Computed values

Ga2In2PSb3 (R3m), +3% [11-20] uniaxial strain by r2SCAN+D4 -> average volume per atom 29.7 Å³ per atom
N2SiZn (P3m1) by PBEsol -> average volume per atom 10.5 Å³ per atom
Hf2O6Sn (P-3m1) by r2SCAN -> average volume per atom 10.8 Å³ per atom
In4Ni2Tb5 (Pbam) by PBE -> average volume per atom 23.7 Å³ per atom
Ni2MnGa (Fm-3m), +0.75% uniaxial strain along [111] by SevenNet-0 (machine-learned potential) -> average volume per atom 12.2 Å³ per atom
In2Pt (Fm-3m) by r2SCAN -> average volume per atom 21.9 Å³ per atom; vs experiment: volume 21.37 Å³/atom (diffraction)
B2NP (P-6m2) by MACE-MPA-0+D3(BJ) (machine-learned potential) (remark: doubtful: it relaxed to a cell whose proportions differ from the given one's by over 8%) -> average volume per atom 11.6 Å³ per atom
Mn6O (P-31m), +1% [0001] uniaxial strain by PBE -> average volume per atom 10.2 Å³ per atom
B2 YZn (Pm-3m) by PBE -> average volume per atom 22.9 Å³ per atom; vs experiment: volume 22.56 Å³/atom (diffraction)
MgCd2ZnO4 (Cm), at 5 GPa by PBEsol -> average volume per atom 13.4 Å³ per atom
IrPd (R-3m), (0001) in-plane biaxial strain of +1.2% by PBEsol -> average volume per atom 14.5 Å³ per atom
rocksalt ClLi, (110) in-plane biaxial strain of -2% by PET-OMAD-S (machine-learned potential) -> average volume per atom 15.8 Å³ per atom; vs experiment: unstrained ClLi (Fm-3m): volume 17.00 Å³/atom (diffraction)
NbO4Zr (R-3m), -0.75% [11-20] uniaxial strain by PBE -> average volume per atom 10.9 Å³ per atom
Fe3NdNi2Zn (P63/mmc) by PBE -> average volume per atom 14.6 Å³ per atom
Er2MnSi2 (C2/m) by PBE -> average volume per atom 19.1 Å³ per atom
defect chalcopyrite CdGa2Se4 (I-4) by PBE -> average volume per atom 27.0 Å³ per atom; vs experiment: volume 25.28 Å³/atom (diffraction)